DFT results

indium bismuthide (space group P63/mmc) by PBE => V/N 31.9 Å³ per atom [expt.: InBi (P4/nmm): volume 29.88 Å³/atom (diffraction)]
Ni3Co4Mn (space group P-4m2) by MACE-MPA-0 (machine-learned potential) => V/N 11.2 Å³ per atom
AgK5S3 (space group P-62m), +3% biaxial strain in the (0001) plane by PBEsol => V/N 34.0 Å³ per atom
Sn3S5Se (space group P3m1), -1.5% biaxial strain in the (0001) plane by PET-OMAD-S+D3(BJ) (machine-learned potential) => V/N 21.1 Å³ per atom